- CdHfPd$_2$Sb$_2$ (space group I$\bar{4}$2d): r2SCAN energy of formation -0.59 eV/atom
- Ga$_3$V$_5$ (space group I4/mcm): PBE bulk modulus 160 GPa
- NaFeO2 (space group P63mc): r2SCAN+U calculated band gap 1.71 eV
- Ag$_2$MnSe$_4$Sn (space group I$\bar{4}$): r2SCAN volume 27.1 Å³/atom
- Al$_2$EuH$_8$ (space group P$\bar{1}$): r2SCAN net moment 0.64 μB/atom
- Cu$_3$Se$_2$TaTe$_2$ (space group Cmm2): r2SCAN+rVV10 density 6.81 g/cm³, energy above competing phases 2 meV/atom, cohesive energy 4.32 eV/atom
- GaPd$_2$Sn (space group P6$_3$/mmc): the RPA on formation and cohesion (on PBEsol's orbitals) cohesive energy by the RPA 3.80 eV per atom
- delta-platinum dibismuthide: r2SCAN volume 26.9 Å³/atom; vs expt.: PtBi2 (Pa-3): volume 25.09 Å³/atom (diffraction)
- orthorhombic AlPdY: r2SCAN density 6.21 g/cm³, energy above competing phases -47 meV/atom, cohesive energy 4.85 eV/atom, states at Fermi level 0.44 per eV per atom
- P$_4$S$_4$ (tetraphosphorus tetrasulfide) (space group P2$_1$): r2SCAN+D4 volume 24.7 Å³/atom; vs expt.: P4S4 (C2/c): volume 23.57 Å³/atom (diffraction)
- RbOH·H$_2$O (space group Cmc2$_1$): rev-vdW-DF2 density 2.89 g/cm³, energy above competing phases -47 meV/atom
- NaAcS2 (space group R-3m): HSE06 with spin-orbit coupling excess of the least direct gap over the band gap by HSE06 with spin-orbit coupling 0.26 eV, narrowing of HSE06's band gap by spin-orbit coupling 0.02 eV